Calculated properties

MnO3Si clinopyroxene by r2SCAN0 => mean atomic volume 11.3 Å3/atom; vs measured: volume = 11.39 Å³/atom (diffraction)
defect chalcopyrite CdIn2Te4 by r2SCANh => mean atomic volume 36.2 Å3/atom; vs measured: volume = 34.10 Å³/atom (diffraction)